DFT results

Compound & Space group & Case & Functional & Remark & Result & experiment \\
\hline
BeGeAsP & Pm & neutral P vacancy (next to 3 Be and 1 Ge), 32 atoms per supercell & GGA-PBE & - & density of states within about 0.4 eV of the Fermi level 0.117 states/eV per atom & - \\
WMo (010) & Cmmm & thickness t = 9.0 Å & GGA-PBE & - & surface energy 3.02 J/m² & - \\
ZrPtGe$_2$ & Pmn2$_1$ & - & r²SCAN & - & density of states within about 0.4 eV of the Fermi level 0.378 states/eV per atom & - \\
rutile TiO2 & P42/mnm & (001) surface, 4.4 Å film & DFT-LDA & - & mean distance to the nearest neighbour 1.848 Å; distance between the film's outermost nuclei 2.824 Å; shortest distance between two atoms 1.831 Å & - \\
Ga3AsSb2 & P3m1 & (11-20) surface, 6.4 Å film & revPBE & - & electron affinity 4.28 eV & - \\
CoSe & P63/mmc & (10-10) surface, 9.2 Å film & GGA-PBEsol & - & surface energy 0.66 J/m² & - \\
MgV2O6 & Amm2 & - & GGA-PBEsol & - & volume 14.9 Å³ per atom & MgV2O6 (C2/m): volume 11.28 Å³/atom (diffraction) \\
L21 VNi$_2$Sn & - & - & GGA-PBE & - & volume 13.8 Å³ per atom & volume 13.74 Å³/atom (diffraction) \\
Ga$_2$PAs (100) & P$\bar{4}$m2 & thickness t = 5.9 Å & PET-OMat-S (machine-learned potential) & - & surface energy 0.67 J/m² & - \\
Mg7SeTe6 & R-3m & neutral Mg vacancy (site 4 of 4), 42-atom cell, from the pure elements & PET-OMat-S (machine-learned potential) & - & formation energy 2.43 eV & - \\
Ga$_3$Al$_3$AsSb$_5$ & P1 & Se at the Sb position (site 3 of 5), 1 of 10 replaced & PET-MAD-S 1.6+D3(BJ) (machine-learned potential) & - & substitution energy -0.70 eV & - \\
TiCuAl$_4$ & I$\bar{4}$m2 & neutral Ti vacancy, 24 atoms per supercell & DFT-LDA & - & density of states within about 0.4 eV of the Fermi level 0.380 states/eV per atom & - \\
Ti$_3$MoSi$_4$ & Pm & - & PET-OMAD-S (machine-learned potential) & - & bulk modulus 159 GPa & - \\
Na$_2$CdSiO$_4$ & C222$_1$ & neutral O vacancy (site 2 of 2), 32 atoms per supercell & r²SCAN & doubtful: a label or description may not fit the structure that was computed & mean outward shift of the defect site's first shell of neighbours -0.165 Å & - \\
Rb$_2$Sn$_2$Cl$_5$Br & Cmmm & - & GGA-PBEsol & - & formation energy -1.41 eV per atom & - \\
BaSrNb2O6 & I4/mmm & H substituting for O, 1 in 18 & MACE-MPA-0 (machine-learned potential) & - & substitution energy 4.49 eV & - \\